Calculations on Cd3Gd (P6_3/mmc) with DFT (r2SCAN) yield a total magnetic moment per atom of 0.00 μB/atom.
Calculations on CuPt-ordered InAlP2 (R3m) with r2SCANh yield an atomic volume of 22.9 Å³ per atom.
With r2SCAN+U, we obtain for F6Li2MnV (R3) an atomic volume of 10.9 Å³ per atom.
Calculations on K3Na(SO4)2 (P-3m1) with hybrid DFT (HSE06) yield a total magnetic moment per atom of 0.00 μB/atom.
With r2SCAN+rVV10, we obtain for lanthanum oxide iodide (LaOI) (P4/nmm) a total magnetic moment per atom of 0.00 μB/atom.
Calculations on disilver selenide (Ag2Se) (Pnma) with hybrid DFT (HSE06) yield a computed min. direct gap of 0.32 eV. Experimentally, Ag2Se (P212121) has a band gap of 0.2 eV (polycrystal).
Calculations on Cu2O4PbSr (Imm2) with DFT (r2SCAN) yield a crystal density of 7.46 g/cm^3, a cohesion energy of 4.36 eV per atom and a N(E_F) of 0.092 per eV per atom.
Calculations on As2CaFe (P-1) with DFT (r2SCAN) yield a largest local moment of 2.92 μ_B, a μ_0M_s of 0.00 T, an unsigned degree of spin polarisation at E_F of 0.0 % and an energy of the lowest non-ferromagnetic order relative to the ferromagnetic state of -221 meV per magnetic atom.